First-principles data

Ga2 Mg2 S5 [P$\bar{3}$m1, No. 164] was studied in HSE06, where its calculated band-gap energy equals 2.3 eV. Within optB86b-vdW, As2 K2 Pt1 [Cmcm, No. 63] is found to have a calculated band-gap energy of 0.0 eV. LiSrAgTe2 [P3m1] was studied in an optimally tuned hybrid with spin-orbit coupling, where its calculated band-gap energy equals 2.7 eV. Br6 K3 Lu1 [P$\bar{3}$1c, No. 163] was studied in HSE06, where its calculated band-gap energy equals 5.9 eV. Bi2OCl2F2 [C2/m] was studied in r2SCAN+rVV10, where its calculated band-gap energy equals 3.9 eV. Br3 N1 Se2 [C2, No. 5] was studied in HSE06, where its calculated band-gap energy equals 1.4 eV. Tl2Hg3S4 [P1] was studied in r2SCAN+rVV10, where its calculated band-gap energy equals 1.2 eV. In experiments on Tl2Hg3S4 (C2/c), the optical gap is 2.05 eV (at an unstated temperature). Within r2SCANh, Ca1 Cd1 P2 Sr1 [P3m1, No. 156] is found to have a calculated band-gap energy of 1.7 eV. Within r²SCAN, Ba1 O6 Pa1 Ta1 [P$\bar{6}$c2, No. 188] is found to have a calculated band-gap energy of 3.8 eV. Within r2SCAN+rVV10, ordered SbTe$_{1.5}$Se$_{0.5}$ [P$\bar{1}$, No. 2] is found to have a calculated band-gap energy of 0.0 eV. Within PBE, B2 Be1 O4 [Cc, No. 9] (NM calculation) is found to have a calculated band-gap energy of 6.6 eV. Within r²SCAN, Mn1 Sr4 Te5 [R$\bar{3}$m, No. 166] is found to have a calculated band-gap energy of 0.8 eV.